formula & symmetry & case & theory & result & observed \\
\hline
orthorhombic BaSi2 & Pnma & temperature: 300 & Boltzmann equation in r2SCAN & mean lattice thermal conductivity at 300 K by the Boltzmann equation in r2SCAN 1.44 W/(m K); lattice thermal conductivity in its worst direction at 300 K by the Boltzmann equation in r2SCAN 1.29 W/(m K); ratio of the best direction's lattice thermal conductivity to the worst's at 300 K by the Boltzmann equation in r2SCAN 1.24; mean width of the phonons, as a share of their frequency, at 300 K by the Boltzmann equation in r2SCAN 2.40 %; share of the lattice thermal conductivity that is tunnelling between modes at 300 K by the Boltzmann equation in r2SCAN 7.00 % & thermal conductivity 1.38 W/(m K) (polycrystal, 295 K) \\
LiScSn & P4/nmm & - & DFT (r2SCAN) & bulk modulus 53 GPa & - \\